We ran r2SCAN on a (111)-oriented surface of CuLa4O7 (space group C2/m, no. 12) and found that its surface energy γ is 0.85 J/m2. When BTi3 (space group Pnma, no. 62) is calculated with r2SCAN, the formation energy per atom is -0.36 eV per atom. We ran r2SCAN+rVV10 on MoSiO5 (space group P21/c) and found that its magnetic moment is 0.00 μB/atom. When InN (space group F-43m, no. 216) is calculated with r2SCAN+rVV10, the theoretical density is 6.91 g/cm^3, the atomization energy per atom is 3.86 eV per atom and the Fermi-level density of states is 0.002 per eV per atom. In the lab, it shows a density of 6.97 g/cm³ (cubic, X-ray). In the lab, InN (P63mc) shows a cohesive energy of 3.86 eV per atom (heats of formation). When C2Cr2GeMn4Si (space group I-42m, no. 121) is calculated with r2SCAN, the computed E_g is 0.00 eV. We ran r2SCAN on RbAgSnBi2 (space group P-3m1) and found that its volume is 35.5 Å³ per atom. When B2Re (space group P6_3/mmc, no. 194) is calculated with r2SCAN, the bulk modulus B_0 is 350 GPa. Experiment gives B2Re (hexagonal B2Re, P63/mmc) a bulk modulus of 360 GPa (synchrotron powder XRD in diamond anvil cell). We ran r2SCAN+U on F8Mn3Pd (space group P2, no. 3) and found that its magnetic moment is 0.25 μB/atom. When AsCuFeO5 (space group Pnnm, no. 58) is calculated with HSE06, the computed E_g is 3.68 eV. When OTe2V2Zn (space group I-4m2, no. 119) is calculated with r2SCAN+rVV10, the formation energy per atom is -0.96 eV per atom. We ran r2SCAN on MnAu6Zn (space group Cmcm) and found that its volume is 16.8 Å³ per atom. When PV3 (space group P4_2/n, no. 86) (treated as non-magnetic) is calculated with r2SCAN, the volume is 12.7 Å³ per atom. We ran r2SCAN+rVV10 on As3Sc4 (space group P4/nmm, no. 129) and found that its formation energy per atom is -1.40 eV per atom. We ran r2SCAN on a (310)-oriented surface of NbTcTi2 (space group Fm-3m, no. 225) (remark: perhaps lowered by a distortion) and found that its surface energy γ is 2.06 J/m2. We ran r2SCAN on Ge3Nb2Sc3 (space group P6_3/mcm, no. 193) and found that its magnetic moment is 0.00 μB/atom. When PtSO4 (space group Im-3m) (start: HSE06) is calculated with GW (G0W0@HSE06), the computed E_g is 4.39 eV. We ran r2SCAN on Li2B3O4N (space group Cmc21) and found that its shear modulus is 120 GPa and its Young's modulus of elasticity is 295 GPa. We ran r2SCAN+rVV10 on Co2Ge2MoTi (space group Pmn2_1, no. 31) and found that its bulk modulus B_0 is 192 GPa. When AlF7Sn (space group Cmcm, no. 63) is calculated with r2SCAN, the theoretical density is 4.24 g/cm^3, the energy relative to competing phases is 64 meV/atom and the atomization energy per atom is 4.56 eV per atom. We ran r2SCAN+rVV10 on IrWO5 (space group P-1) and found that its Fermi-level density of states is 0.23 per eV per atom. We ran r2SCAN+D4 on La2PtBiSb (space group P-6m2) and found that its bulk modulus B_0 is 75 GPa. We ran PBEsol+DMFT at 600 K with a fixed double counting on C11Co2NiTi11 (space group P4/mmm, no. 123) (double counting: fixed, bands: pbesol, kelvin: 600) and found that its smaller of the magnetic-ion shares of the valence and conduction band edge states in DMFT, taken as 0 when no gap exists or a wide band sets it is 0.00 %. We ran r2SCAN+rVV10 on O4Pb5 (space group P4/nmm, no. 129) and found that its volume is 21.2 Å³ per atom. We ran r2SCAN on Cr2GeMn (space group P4/mmm, no. 123) and found that its magnetic moment is 0.69 μB/atom. We ran PBEsol+DMFT at 600 K with a fixed double counting, paramagnetic on Fe4MnNb2Zr (space group R3m, no. 160) (double counting: fixed, bands: pbesol, kelvin: 600) and found that its paramagnetic DMFT band gap is 0.0 eV, its correlation-induced mass enhancement calculated with DMFT is 2.03, its DMFT-calculated electronic heat capacity coefficient per f.u. is 66.2 mJ/(mol K²), its largest PM-state long-lived site magnetic moment along one axis calculated with DMFT is 1.37 μB and its largest DMFT instantaneous on-site magnetic moment (z component) is 2.48 μB. We ran r2SCAN+U on Gd3O6Ti (space group P2_1/c, no. 14) and found that its formation energy per atom is -3.59 eV per atom. When orthorhombic CaNbO3 is calculated with PBEsol, the shear modulus is 79 GPa and the Young's modulus of elasticity is 205 GPa. When CdSe4Ti2 (space group C2/m, no. 12) is calculated with r2SCAN, the shear modulus is 25 GPa and the Young's modulus of elasticity is 65 GPa. We ran r2SCAN on ordered Sn0.5Ge0.5P2 (space group Pbam, no. 55) and found that its formation energy per atom is 0.05 eV per atom. When Mn2V5Zn3 (space group Pm, no. 6) is calculated with r2SCAN, the volume is 13.7 Å³ per atom. When HfS5SnSr (space group Cmc2_1, no. 36) is calculated with r2SCAN, the formation energy per atom is -1.44 eV per atom. When Co6Ir (space group P6_3/m, no. 176) is calculated with r2SCAN, the volume is 11.3 Å³ per atom.